Computed values

Al$_3$Ni$_2$Pd(101) surface in P4/mmm, slab thickness = 13.8 Å; HISS (remark: doubtful: it includes the strain energy of another functional's geometry); γ$_{surf}$ 2.21 J/m^2
Mo$_3$V$_8$Ti in P3m1, Pb-on-Mo substitution (next to 3 Mo, 1 Ti and 12 V), 1 out of 9; DFT-PBEsol; near-Fermi-level density of states (DOS, window half-width ≈ 0.4 eV) 0.900 states/eV per atom
VMoS$_3$Se in Pmm2, Bi-on-S substitution (site 2 of 3), 1 out of 12; DFT-r2SCAN (remark: doubtful: it includes the strain energy of another functional's geometry); substitution energy E$_{sub}$ 2.06 eV
stishovite (silica) in P4$_2$/mnm, Cd-on-Si substitution, 1 out of 16; DFT-PBEsol; substitution energy E$_{sub}$ 10.38 eV
Ag$_5$Pd in Cmmm, Co-on-Pd substitution, 1 out of 6; DFT-PBEsol (remark: doubtful); substitution energy E$_{sub}$ 1.73 eV
iron chromite in Cmcm, neutral Cr monovacancy, supercell size: 42 atoms, reference: pure elements; DFT-r2SCAN; E$_f$ 1.43 eV
Ni$_3$Ge$_2$(0001) surface in R-3m, slab thickness = 18.3 Å; WC; near-Fermi-level density of states (DOS, window half-width ≈ 0.2 eV) 0.599 states/eV per atom
NiMoTiHf(110) surface in P4mm, slab thickness = 11.2 Å; DFT-HSE06; calculated bandgap 0.00 eV
γ-GaSe in R3m, Zn substituting for Se (site 2 of 2), 1 in 14; PBEsol+D3; net spin magnetisation per cell 1.989 Bohr magnetons; largest local magnetic moment (spin contribution) 0.223 Bohr magnetons
Zr2Si in P-62m, (10-10) surface, 12.7 Å film; DFT-HSE06 (remark: doubtful: it includes the strain energy of another functional's geometry); γ$_{surf}$ 2.12 J/m^2
In$_{12}$AgMg$_3$ in P4/mmm, neutral In monovacancy (site 1 of 5), 32-atom simulation cell; DFT-r2SCAN; near-Fermi-level density of states (DOS, window half-width ≈ 0.4 eV) 0.414 states/eV per atom
Al$_2$Ti$_3$ in R-3m, Hf-on-Ti substitution (next to 7 Al and 7 Ti), 1 out of 21; r2SCAN+rVV10; near-Fermi-level density of states (DOS, window half-width ≈ 0.4 eV) 0.631 states/eV per atom; degree of spin polarisation around E$_F$ -9.55 %; net spin magnetisation per cell 10.1 Bohr magnetons; largest local magnetic moment (spin contribution) 0.870 Bohr magnetons
Sn$_4$ZrS$_7$Se$_3$ in P3m1, I-on-Se substitution (site 1 of 3), 1 out of 9; vdW-DF-cx (remark: doubtful); net spin magnetisation per cell 0.000 Bohr magnetons; largest local magnetic moment (spin contribution) 0.000 Bohr magnetons
Ru$_2$CeP$_2$ in I4/mmm, S-on-P substitution, 1 out of 10; DFT-PBEsol; substitution energy E$_{sub}$ 0.94 eV
ZnAgPd$_3$ in C2/m, neutral Ag antisite on the Zn site, supercell size: 30 atoms, reference: pure elements; DFT-HSE06 (remark: doubtful: it includes the strain energy of another functional's geometry); E$_f$ 1.67 eV
Al$_{12}$WNb$_2$Ti in Cmm2, neutral Al monovacancy (next to 8 Al, 3 Nb and 1 W), supercell size: 48 atoms, reference: pure elements; DFT (LDA) (remark: doubtful: it includes the strain energy of another functional's geometry); E$_f$ 1.96 eV
γ′-Co$_3$Ti; DFT-PBEsol; a-axis lattice constant 3.542 Å; vs experiment: a = 3.612 Å (295 K)
CuCoRu$_2$ in P-6m2, neutral Cu antisite on the Co site, supercell size: 36 atoms, reference: pure elements; MACE-MPA-0 (machine-learned potential); E$_f$ 0.44 eV
HfLi$_2$Br$_6$ in P-31m, 2D form, thickness of 2 layers; HSEsol; calculated bandgap 4.43 eV
FeCsF$_4$ in P4/nmm; DFT-r2SCAN (remark: not the ground state); formation energy per atom -2.81 eV/atom
HgSb$_2$ in P-3m1, neutral interstitial O, 27-atom simulation cell; DFT-PBEsol; near-Fermi-level density of states (DOS, window half-width ≈ 0.4 eV) 0.345 states/eV per atom
Ti3Nb2Ru6Al in Pmm2; DFT-PBEsol (remark: doubtful: the average over energy may be far from the value at the Fermi level itself, and can even change the other way); near-Fermi-level density of states (DOS, window half-width ≈ 0.4 eV) 0.506 states/eV per atom
Pb$_2$AlZr$_5$ in C2/c, Ge-on-Al substitution, 1 out of 4; PET-OMat-S (machine-learned potential); substitution energy E$_{sub}$ -1.00 eV
Pd$_6$Ca$_2$Si in R-3m; vdW-DF3-opt1; near-Fermi-level density of states (DOS, window half-width ≈ 0.4 eV) 0.237 states/eV per atom
Cu2ZnSnS4 in I-42m, Zr substituting for Zn, 1 in 4; DFT-r2SCAN; a-axis lattice constant 5.501 Å; lattice parameter c 10.81 Å; average bond length at the dopant site (4 nearest neighbors) 2.429 Å; relative change in volume per atom 3.270 %
AlTa$_6$Ge in Pm-3, neutral interstitial C, 32-atom simulation cell; DFT-r2SCAN; near-Fermi-level density of states (DOS, window half-width ≈ 0.4 eV) 0.854 states/eV per atom
PtMo$_2$Se$_6$ in C2/m; rev-vdW-DF2; formation energy per atom -0.47 eV/atom
Ga$_4$P$_3$As in Pm, Al-on-Ga substitution (site 1 of 4), 1 out of 16; r2SCAN+rVV10 (remark: doubtful: it includes the strain energy of another functional's geometry); substitution energy E$_{sub}$ -0.14 eV
HfAuIn in P-6m2, (11-20) surface, 11.7 Å film; DFT-PBEsol; γ$_{surf}$ 1.39 J/m^2
titanium disulfide in C2/m, 2D form, thickness of 2 layers; rVV10; calculated bandgap 0.00 eV; vs experiment: TiS2 (P-3m1): band gap 1.0 eV (film, 1 layer, ARPES)
AgPdCa$_4$ in P4/mmm; DFT-HSE06; near-Fermi-level density of states (DOS, window half-width ≈ 0.4 eV) 0.441 states/eV per atom
Zn$_2$Pd$_5$Si(100) surface in Pbam, slab thickness = 10.7 Å; HSE12s; calculated bandgap 0.00 eV